cubic K2Cd3Te4 [P-43m, No. 215], at 1 GPa by GGA-PBEsol -> volume 37 A^3/atom
tetragonal BaMnSbBi [I4/mmm, No. 139] by r2SCAN meta-GGA -> magnetic moment 0.0 μB per atom
trigonal TiTa5Al2C4 [P3m1, No. 156], under uniaxial strain of -2.4% in the [11-20] direction, other dimensions fixed by GGA-PBEsol -> N(E) within ~0.4 eV of EF 0.269 states/eV per atom
hexagonal BaFeO3 [P6_3/mmc, No. 194] by SevenNet-0 (machine-learned potential) -> volume 14 A^3/atom; vs experiment: BaFeO3 (R3m): volume = 13.08 Å³/atom (293 K, diffraction)
rhombohedral MoSTe [R3m, No. 160], -0.8% (0001) biaxial strain by PET-MAD-S 1.6+D3(BJ) (machine-learned potential) (remark: without LO-TO splitting) -> highest phonon wavenumber at q = 0 (without LO–TO splitting) 392 cm^-1
tetragonal LiMnAsO4 [I-4, No. 82], +1.6% uniaxial strain parallel to [001] by GGA-PBE -> average Poisson strain -0.703 %
cubic ordered InAs0.75P0.25 [P-43m, No. 215], +0.75% uniaxial strain parallel to [001] by GFN1-xTB (tight binding) -> volume 28 A^3/atom
monoclinic Sn2GeSiO8 [P2/m, No. 10], +3% (001) biaxial strain by revPBE+D3(BJ) -> electron band mass 0.19 m0
cubic RuNi2Sn [Fm-3m, No. 225] by RPBE -> N(E) within ~0.2 eV of EF 1.426 states/eV per atom, Fermi velocity averaged over the Fermi surface 1.478 10⁵ m/s
NaRbAu2 [Fm-3m] by GGA-PBEsol -> E_form 0.1 eV per atom
tetragonal Fe6CoPt [P4/mmm, No. 123], +2% (001) biaxial strain by GGA-PBEsol -> volume 12 A^3/atom
trigonal HfPtS2Se2 [P3m1, No. 156] by r²SCAN+rVV10 -> volume 22 A^3/atom
cubic MnCoS [F-43m, No. 216] by SevenNet-l3i5 (machine-learned potential) -> lowest q = 0 optical phonon frequency ν_opt (minus sign if imaginary) -106.6 cm^-1
GeS, sheet by HSE06@PBE -> electron affinity 3.0 eV
GeSiN2O [Cm], -2% uniaxial strain along [100] by GGA-PBE -> cell parameter a 5.559 Å, lattice parameter b 9.220 Å, lattice constant c 5.039 Å, ρ_calc 3.723 g/cc, mean distance to the closest neighbouring atom 1.720 Å, minimum first-shell distance around O 1.646 Å
ScGeBiTe4, sheet by r2SCAN meta-GGA (remark: doubtful) -> ionization potential 6.0 eV
CsGeI2Br [Pmmm], +2% biaxial strain in the (001) plane, other dimensions held by GGA-PBEsol -> mean distance to the closest neighbouring atom 3.109 Å, minimum first-shell distance around Cs 3.986 Å, maximum distance from Cs to its first-shell neighbors 4.850 Å
CdZn4SSe4 [Imm2] by PBE0@PBE -> calculated band gap 2.9 eV
hexagonal RbAu4Cd6 [P-6m2, No. 187] by r2SCAN meta-GGA -> N(E) within ~0.4 eV of EF 0.350 states/eV per atom
orthorhombic ordered GaP0.5Sb0.5 [Ima2, No. 46] by r2SCAN meta-GGA -> configurational energy (R3m ordering taken as zero) -6.359 meV per atom
In3Al3P3Sb2As [Aem2] by r2SCAN meta-GGA -> E_form -0.4 eV per atom
orthorhombic CaPb5SnGeO2 [Amm2, No. 38] by GGA-PBEsol (remark: doubtful) -> lattice constant c 10.25 Å
rhombohedral Ge9Si5 [R3m, No. 160], +0.8% (0001) biaxial strain by Tersoff (force field) -> volume 22 A^3/atom
RbAlO2 [Fd-3m], +3% biaxial strain in the (110) plane by DFT-LDA (remark: doubtful) -> directional harmonic mean hole mass ⟨1/mh*⟩⁻¹ 1.432 m0